Computed values

HSE06 run on MgZnO2 in R-3m finished: calculated band gap = 4.5 eV; vs lab value: MgZnO2 (alloy, P63mc): band gap 4.5 eV (film)
r2SCAN run on rhombohedral calcium uranate finished: density = 7.44 g/cm³, energy above competing phases = -127 meV/atom, cohesive energy = 6.63 eV/atom; vs lab value: density 7.45 g/cm³
the study of a defect (r2SCAN+rVV10, against HSE06's band edges) run on MgIn2S4 in Fd-3m, interstitial H finished: defect's formation energy in mid-gap, under the growth that favours it = 1.10 eV
r2SCAN run on Ba2CuSi (100) in Cmcm finished: surface energy = 0.3 J/m2
r2SCAN run on cadmium hexafluorozirconate in R-3 finished: net magnetic moment = 0.0 μB/atom
r2SCAN+rVV10 run on Ba3(BO3)As (10-12) in P63/mmc finished: ionization energy = 2.0 eV
r2SCAN run on chalcopyrite copper aluminum sulfide finished: calculated band gap = 2.3 eV; vs lab value: band gap 3.5 eV (chalcopyrite, 298 K)
PBE run on Li2PtGa in F-43m finished: formation energy = -0.7 eV/atom
r2SCAN+rVV10 run on orthorhombic KCdF3 in Pnma finished: volume = 16 Å³/atom; vs lab value: volume 16.13 Å³/atom (diffraction)
r2SCAN run on magnesium orthosilicate in Fd-3m finished: density = 3.57 g/cm³, energy above competing phases = 55 meV/atom, cohesive energy = 5.80 eV/atom; vs lab value: density 3.563 g/cm³ (ringwoodite)
HSE06 run on K2SrBr4 in I-42d finished: calculated band gap = 5.4 eV
r2SCAN run on SrSiN2 in P21/c finished: calculated band gap = 3.4 eV; vs lab value: optical gap 4.2 eV (roughly, at an unstated temperature)
r2SCAN run on BiAsO4 in I41/amd finished: net magnetic moment = 0.0 μB/atom
HSE06 run on rock-salt yttrium mononitride in Fm-3m finished: calculated band gap = 1.1 eV; vs lab value: band gap 1.5 eV
r2SCAN run on ZrTiSi3Sb in Cmcm finished: density = 5.57 g/cm³, energy above competing phases = 26 meV/atom, cohesive energy = 5.06 eV/atom, states at Fermi level = 0.28 per eV per atom
r2SCAN+rVV10 run on tetragonal bismuthyl bromide (001) finished: ionization energy = 7.4 eV; vs lab value: BiOBr (P4/nmm): ionisation energy 5.94 eV (as-prepared powder, UPS)
GW (G0W0@r2SCAN) run on BaAcGaO4 in I4mm finished: calculated band gap = 4.9 eV
optB86b-vdW run on Y3PtTeI2 in R3m finished: net magnetic moment = 0.0 μB/atom
VASP (PBEsol) run on BP doped to 10^18.5 cm⁻³ with beryllium, grown at 1000 °C in 10^−1 bar of hydrogen with the anion chemical potential a fraction 0 of the way from the anion-poor to the anion-rich limit, and subsequently annealed at 600 °C (remark: an upper limit) finished: log10 of the compensating charge per cm³ = 12
r2SCAN+rVV10 run on tetragonal potassium azide (001) finished: surface energy = 0.4 J/m2
VASP (PBE+U) run on Al8Ga28N36:C finished: level above the valence edge = 1.021 eV, barrier to hole capture = 0.231 eV, log10 of the hole capture coefficient = -7.13 cm³/s, DLTS peak temperature = 468 K
Our DFT code (r2SCAN) run on Be-doped (10^16.87 cm⁻³) GaAs alloyed with 5% GaP and grown at 720 °C with an anion share of 0.4 (remark: an upper limit) finished: log10 of the compensating charge per cm³ = 12
r2SCAN run on Nb5SiSb2 (101) in I4/mcm finished: surface energy = 1.6 J/m2
r2SCAN run on barium metatantalate in P-31m finished: formation energy = -3.3 eV/atom
PBE run on MgPt7 in Fm-3m finished: volume = 16 Å³/atom
r2SCAN run on YTiRh in P4/nmm finished: density = 6.35 g/cm³, energy above competing phases = 49 meV/atom, cohesive energy = 5.37 eV/atom, states at Fermi level = 1.34 per eV per atom
the learned potential PET-MAD run on potassium tetrasilicate in P-3 finished: height above the crystal of the lowest other structure found, in a learned potential at its own relaxed structures = 32 meV per atom
r2SCAN run on Rh4P5Te3 in R3 finished: density = 7.39 g/cm³, cohesive energy = 4.34 eV/atom, states at Fermi level = 0.394 per eV per atom
VASP (PBEsol) run on SnSe, doped with 10^19 cm⁻³ In, grown at 500 °C with anion share 1 (remark: in holes, at the solubility limit) finished: log10 of the doping limit per cm³ = 20.08
PBEsol run on Y2Ni2Br in P63/mmc finished: volume = 21 Å³/atom
r2SCAN run on NaBaSrPt in P3m1 finished: formation energy = -0.5 eV/atom
r2SCAN run on K2La4Ti4O15 in P4/mmm finished: net magnetic moment = 0.0 μB/atom